formula, space group, case, method, result, measured
tetragonal TbKTe4, No. 125, -, r²SCAN, density 5.68 g/cm³; energy above competing phases 5 meV/atom, -
rock-salt ScAs, Fm-3m, start: PBEsol, G₀W₀@PBEsol, lifetime of electrons at 2 eV by G0W0 from PBEsol 17.2 fs; inelastic mean free path of electrons at 2 eV by G0W0 from PBEsol 8.3 nm; lifetime of holes at 2 eV by G0W0 from PBEsol 13.2 fs; inelastic mean free path of holes at 2 eV by G0W0 from PBEsol 5.5 nm; inelastic mean free path of electrons at 5 eV by G0W0 from PBEsol 1.6 nm, -
Sc2BiTe, R-3m, -, r²SCAN+rVV10, volume 26.0 Å³ per atom, -
tetragonal GaZn2AgSe4, No. 121, -, HSE06, "highest vibration at Γ, without the longitudinal shift, in HSE06 250 cm⁻¹; strength of the strongest infrared line in HSE06 506 km/mol per formula unit; strength per volume of all the infrared lines in HSE06 7.21 km/mol per Å³; share of the strongest infrared line in the strength of all, in HSE06 36 %; frequency of the strongest infrared line in HSE06 202 cm⁻¹", -
cubic Rh3Hf, No. 221, -, r²SCAN, net magnetic moment 0.00 μB per atom, -
LaGaO3, Pm-3m, -, G0W0 with spin-orbit coupling, computed band gap 5.05 eV, LaGaO3 (Pnma): band gap 4.4 eV
monoclinic GaTlSe3, No. 14, -, "strained cells' levels (r²SCAN, without spin-orbit coupling)", holes' deformation potential 0.9 eV, -
trigonal SnTe2, No. 164, -, vdW-DF-cx, net magnetic moment 0.00 μB per atom, -